CaCrF5 (C2/c), Br substituting for F (site 2 of 3), 1 in 20 by PBEsol0 => calculated widest gap near the Fermi level 5.101 eV, calculated gap between filled and empty levels 5.101 eV, net spin moment of the cell 12 μB, largest spin moment on one atom 2.555 μB
trigonal Al3B5P5As3 (P3m1, #156) by HSE06 hybrid DFT => calculated widest gap near the Fermi level 0.331 eV, calculated gap between filled and empty levels 0.331 eV
trigonal Sr3Ga3Ge2TaO14 (P321, #150) by r2SCAN meta-GGA => calculated widest gap near the Fermi level 4.276 eV, calculated gap between filled and empty levels 4.276 eV
BiGaTeO6 (P312), Al substituting for Ga, 1 in 6 by HSE06 hybrid DFT => calculated widest gap near the Fermi level 3.634 eV, calculated gap between filled and empty levels 3.634 eV; vs experiment: undoped BiGaTeO6 (P312): band gap 3.49 eV (298 K, UV-vis diffuse reflectance)
orthorhombic ordered CdSe0.5Te0.5 (Pmm2, #25), neutral cadmium vacancy defect (Vac(Cd)) (site 5 of 6), 24 atoms per supercell by r²SCAN+D3(BJ)-ATM (remark: doubtful) => calculated widest gap near the Fermi level 0.943 eV
AlSb (F-43m), V substituting for Al, 1 in 16 by DD-RSH-CAM => calculated widest gap near the Fermi level 1.460 eV, calculated gap between filled and empty levels 1.460 eV, net spin moment of the cell 2 μB, largest spin moment on one atom 2.321 μB; vs experiment: undoped AlSb (F-43m): band gap 1.63 eV (300 K)
rhombohedral ordered MgS0.5Te0.5 (R3m, #160) by PBEsol+D3(BJ) => calculated widest gap near the Fermi level 1.489 eV, calculated gap between filled and empty levels 1.489 eV
wadsleyite (Mg2SiO4) (Imma, #74), lead atom occupying a silicon lattice site (Pb(Si)), 1/8 substitution by DFT-LDA => calculated widest gap near the Fermi level 2.418 eV, calculated gap between filled and empty levels 2.418 eV; vs experiment: undoped Mg2SiO4 (forsterite, Pnma): band gap 8.7 eV (300 K, normal-incidence specular reflectance)
orthorhombic LaYO3, lead atom occupying an yttrium lattice site (Pb(Y)), 1/8 substitution by PBE0 => calculated widest gap near the Fermi level 2.479 eV, calculated gap between filled and empty levels 1.366 eV, net spin moment of the cell 1 μB, largest spin moment on one atom 0.294 μB
CdZn3STe3 (Pmm2) by DD-RSH-CAM => calculated widest gap near the Fermi level 1.729 eV, calculated gap between filled and empty levels 1.729 eV
AgAlTe2 (I-42d), Ru substituting for Ag, 10% Ru by RS-DDH => calculated widest gap near the Fermi level 1.602 eV, calculated gap between filled and empty levels 1.602 eV, net spin moment of the cell 3 μB, largest spin moment on one atom 2.104 μB; vs experiment: undoped AgAlTe2 (chalcopyrite, I-42d): band gap 2.2 eV
cubic Sr6ZrO8 (Fm-3m, #225), sulfur atom occupying an oxygen lattice site (S(O)) (6-fold site), doped with 3.12% sulfur by GW (G₀W₀@r²SCAN) => calculated widest gap near the Fermi level 5.131 eV, calculated gap between filled and empty levels 5.131 eV
tetragonal Sr2GeO4 (I4/mmm, #139), neutral strontium vacancy defect (Vac(Sr)), 35 atoms per supercell by HSE06 hybrid DFT => calculated widest gap near the Fermi level 3.951 eV, calculated gap between filled and empty levels 0.053 eV, net spin moment of the cell 2 μB, largest spin moment on one atom 0.342 μB
orthorhombic ordered Ga0.75Al0.25P (I212121, #24), neutral gallium-on-aluminum antisite defect (Ga(Al)), 32 atoms per supercell by r2SCAN meta-GGA => calculated widest gap near the Fermi level 1.880 eV, calculated gap between filled and empty levels 1.880 eV
Y2ZnMnO6 (C2/m) by DFT-LDA => calculated widest gap near the Fermi level 1.687 eV, calculated gap between filled and empty levels 1.687 eV
Si3C (R3), B substituting for C (site 3 of 3), 1 in 12 by DFT-LDA => calculated widest gap near the Fermi level 0.420 eV, calculated gap between filled and empty levels 0.000 eV
orthorhombic Hg4S2SeTe (Pmm2, #25), neutral mercury-on-tellurium antisite defect (Hg(Te)), 32 atoms per supercell by HSE06 hybrid DFT => calculated widest gap near the Fermi level 0.616 eV, calculated gap between filled and empty levels 0.616 eV
stannite-type Cu2CdSnTe4, iron atom occupying a copper lattice site (Fe(Cu)), doped with 25% iron by HSE06 hybrid DFT (remark: doubtful: the moment doesn't fit the electron count, so bands are partly filled on this k-mesh) => calculated widest gap near the Fermi level 0.267 eV, calculated gap between filled and empty levels 0.000 eV, net spin moment of the cell 3.249 μB, largest spin moment on one atom 3.393 μB
double perovskite MgLa2GeO6, cadmium atom occupying a lanthanum lattice site (Cd(La)), 1/6 substitution by rev-vdW-DF2 => calculated widest gap near the Fermi level 3.478 eV, calculated gap between filled and empty levels 0.000 eV
trigonal InCdGaF6 (P312, #149) by DFT (PBEsol) => calculated widest gap near the Fermi level 2.455 eV, calculated gap between filled and empty levels 2.455 eV
tetragonal Zn2SnSiN4 (I-4, #82), neutral tin-on-zinc antisite defect (Sn(Zn)) (site 1 of 2), 40 atoms per supercell by HSE06 hybrid DFT => calculated widest gap near the Fermi level 2.172 eV, calculated gap between filled and empty levels 0.485 eV
Mg3CdTe4 (P-4m2) by HSE06 hybrid DFT => calculated widest gap near the Fermi level 2.701 eV, calculated gap between filled and empty levels 2.701 eV; vs experiment: Mg3CdTe4 (alloy, F-43m): band gap 2.8 eV (film)
3R beta-CuCNS (R3m, #160), gallium atom occupying a carbon lattice site (Ga(C)), 1/8 substitution by HSE06 hybrid DFT => calculated widest gap near the Fermi level 1.505 eV, calculated gap between filled and empty levels 1.019 eV, net spin moment of the cell 1 μB, largest spin moment on one atom 0.264 μB; vs experiment: undoped CuCNS (beta, hexagonal (rhombohedral), R3m): band gap 3.6 eV (powder, UV-visible absorption)
cubic Ba2ZrTiO6 (Fm-3m, #225), neutral copper interstitial defect (Cu(i)), 30 atoms per supercell by r2SCAN meta-GGA => calculated widest gap near the Fermi level 1.907 eV, calculated gap between filled and empty levels 0.000 eV; vs experiment: undoped Ba2ZrTiO6 (alloy, Pm-3m): band gap 3.3 eV (diffuse reflectance)
Cd3Se2Te (P31m), Al substituting for Cd (next to 4 Se), 1 in 18 by MGGAC => calculated widest gap near the Fermi level 1.606 eV, calculated gap between filled and empty levels 0.000 eV
triclinic Ga6AlAs4Sb3 (P1, #1) by HSE06 hybrid DFT => calculated widest gap near the Fermi level 1.002 eV, calculated gap between filled and empty levels 1.002 eV
orthorhombic SrSnO3 (Imma, #74), sulfur atom occupying an oxygen lattice site (S(O)) (3-fold site), doped with 4.17% sulfur by DFT (PBEsol) => calculated widest gap near the Fermi level 1.563 eV, calculated gap between filled and empty levels 1.563 eV; vs experiment: undoped SrSnO3 (perovskite, Pnma): optical gap 4.06 eV
tetragonal AgCuAl2Te4 (I-4, #82) by r²SCAN+D4 => calculated widest gap near the Fermi level 1.621 eV, calculated gap between filled and empty levels 1.621 eV
triclinic MgV4O10 (P-1, #2), neutral vanadium vacancy defect (Va(V)) (6-fold site), 30 atoms per supercell by r2SCAN meta-GGA => calculated widest gap near the Fermi level 1.793 eV, calculated gap between filled and empty levels 1.793 eV
orthorhombic InGa2AlAs4 (Pmm2, #25), iron atom occupying a gallium lattice site (Fe(Ga)) (site 1 of 2), 1/8 substitution by HLE17 => calculated widest gap near the Fermi level 0.215 eV, calculated gap between filled and empty levels 0.215 eV
tetragonal Mg3CdZn2O6 (P-4m2, #115) by DFT-LDA => calculated widest gap near the Fermi level 0.927 eV, calculated gap between filled and empty levels 0.927 eV
tetragonal Ga4PAs2Sb (P-4m2, #115) by HSE06 hybrid DFT => calculated widest gap near the Fermi level 1.150 eV, calculated gap between filled and empty levels 1.150 eV